Crystal	Symmetry	Functional	Remark	Result	measured
orthorhombic GeSe	-	r2SCAN	-	theoretical least direct gap 1.12 eV	smallest direct gap 1.15 eV (single crystal, room-temperature absorption)
Li2BaSrGa2N4	P21	HSE06	-	theoretical least direct gap 2.82 eV; theoretical band gap with spin-orbit coupling 2.82 eV	-
B20 RuGe	P213	r²SCANh	-	theoretical least direct gap 0.68 eV; theoretical band gap with spin-orbit coupling 0.51 eV; density 10.21 g/cm³; energy above competing phases -20 meV/atom	band gap 0.15 eV (B20 cubic, ceramic, electrical resistivity)
antiperovskite Sr3SnO	-	HSE06	-	theoretical least direct gap 0.16 eV	-
HfZnAs2	I-42d	HSE06	-	theoretical least direct gap 1.99 eV	-
rutile SnO2	-	HSE06	-	theoretical least direct gap 2.92 eV	band gap 3.6 eV (bulk)
SiO2	C2/c	HSE06	-	theoretical least direct gap 7.77 eV	SiO2 (P42/mnm): optical gap 8.75 eV (single crystal, 290 K, optical absorption threshold)
NdZnPO	R-3m	HSE06	4f levels left out	theoretical least direct gap 2.06 eV; theoretical band gap with spin-orbit coupling 1.96 eV	-
BeZn2Si3As6	Pna21	HSE06	-	theoretical least direct gap 1.84 eV	-
LiCa3CoO6	R-3c	HSE06	-	theoretical least direct gap 1.80 eV	-
ordered W0.5Mo0.5O3	P-1	r²SCAN+U+rVV10	-	theoretical least direct gap 2.30 eV	-
cotunnite HfO2	Pnma	HSE06	-	theoretical least direct gap 4.98 eV; theoretical band gap with spin-orbit coupling 4.92 eV	HfO2 (monoclinic, P21/c): smallest direct gap 5.61 eV (powder, 300 K, diffuse reflectance), band gap 5.7 eV
ordered Mg0.5Zn0.5Se	Pmn21	r²SCAN+rVV10	-	theoretical least direct gap 2.49 eV	-
ZnBe3Se4	Pm	HSE06	-	theoretical least direct gap 3.94 eV	-
Cs4HfSeS3	P-43n	HSE06	-	theoretical least direct gap 4.01 eV; theoretical band gap with spin-orbit coupling 3.96 eV	-
spinel CdSc2Se4	-	HSE06	-	theoretical least direct gap 1.35 eV; theoretical band gap with spin-orbit coupling 1.20 eV	-
LaInS2	R-3m	HSE06	-	theoretical least direct gap 2.73 eV; density 4.54 g/cm³; energy above competing phases 115 meV/atom	-
Gd3Y5O12	P1	HSE06	-	theoretical least direct gap 5.44 eV	-
LiInSn2N4	I-42m	HSE06	-	theoretical least direct gap 1.46 eV; theoretical band gap with spin-orbit coupling 1.46 eV; density 6.08 g/cm³; energy above competing phases 130 meV/atom	-
SrO2	C2/c	HSE06	-	theoretical least direct gap 5.50 eV	-
Cs8Zr4Ti10TaSiAsO35	P1	HSE06	-	theoretical least direct gap 2.80 eV	-
BaBiSbTe	R3m	r²SCAN+rVV10	-	theoretical least direct gap 1.22 eV	-
AlN	Pbca	HSE06	-	theoretical least direct gap 5.30 eV	AlN (F-43m): smallest direct gap 5.93 eV (film, spectroscopic ellipsometry)
LuAgS2	P3m1	HSE06	-	theoretical least direct gap 3.13 eV; density 6.32 g/cm³; energy above competing phases -23 meV/atom	-